Computed values

We ran DFT (PBE) on Fe3Ge (space group Pm-3m) and found that its lowest optical phonon at the zone centre (negative if imaginary) is 165.2 cm⁻¹.

We ran DFT (LDA) on pyrite-type RuS₂ (space group Pa-3) (starting from the P1 structure) and found that its calculated band gap is 0.76 eV. When it is measured, the band gap is 1.3 eV.

We ran DFT (r2SCAN) on CuCrS₂ (space group R3m) (biaxially strained by +3% in the (0001) plane) (remark: without LO-TO splitting) and found that its top optical phonon is 395 cm-1.

When Nb6CN5 (space group P2/m) is calculated with DFT (PBEsol), the volume is 10.6 Å³/atom.

We ran PET-OMAD-S (machine-learned potential) on PbGe (space group F-43m) ([111] axis strained uniaxially by +0.8%) and found that its energy relative to the unstrained cell is 0.212 meV/atom and its uniaxial stress, positive in tension is 0.290 GPa.

When InAl₂Sb₃ (space group P3m1) is calculated with PET-OMat-S (machine-learned potential), the elastic constant C44 is 20.67 GPa, the Poisson's ratio (Hill average) is 0.283, the Vickers hardness (empirical estimate) is 3.426 GPa, the longitudinal speed of sound in a polycrystal is 4.042 km/s, the transverse speed of sound in a polycrystal is 2.225 km/s and the elastic Debye temperature is 231.9 K.

When BaSeS (space group Cc) is calculated with PBE+D3(BJ), the lowest optical phonon at the zone centre (negative if imaginary) is 54.51 cm⁻¹.

When Pb₂ZrSnO₆ (space group P4/mmm) is calculated with DFT (PBE), the volume is 14.6 Å³/atom.

We ran DFT (PBE) on NaLaZr₂O₆ (space group Cm) (remark: doubtful: it includes the strain energy of another functional's geometry) and found that its energy relative to the Amm2 structure is 0.20 meV/atom.

When Zn₄Te₂SSe (space group Amm2) is calculated with TASK, the hole mass (harmonic mean over directions) is 0.310 m_e.

We ran RPBE on Hf₂Ti₃N₅ (space group R-3m) (biaxially strained by +2% in the (0001) plane) and found that its density of states within about 0.2 eV of the Fermi level is 0.400 states/eV per atom.

We ran rigid-ion Morse (force field) on cubic BaTiO₃ (space group Pm-3m) (biaxially strained by -2.4% in the (001) plane) and found that its energy relative to the unstrained cell is 10.42 meV/atom and its mean in-plane stress, positive in tension is -5.633 GPa.

When WGePbO₆ (space group P2) is calculated with LAK, the mean electron mass is 1.25 m_e.

When a sheet of MnGa2S4 (+0.75% biaxial strain in its plane) is calculated with DFT (PBE) (remark: doubtful), the work function is 5.66 eV.

We ran EAM (force field) on MoAl₅ (space group P6₃22) and found that its volume is 17.0 Å³/atom. In experiments on it, the volume is 15.43 Å³/atom (diffraction).

When FeCoSeTe (space group Pmm2) (under biaxial strain of -2.25% in the (001) plane, other dimensions fixed) is calculated with rev-vdW-DF2, the density of states within about 0.2 eV of the Fermi level is 0.645 states/eV per atom, the mean Fermi velocity is 2.898 10⁵ m/s, the energy relative to the unstrained cell is 10.87 meV/atom and the mean in-plane stress, positive in tension is -3.899 GPa.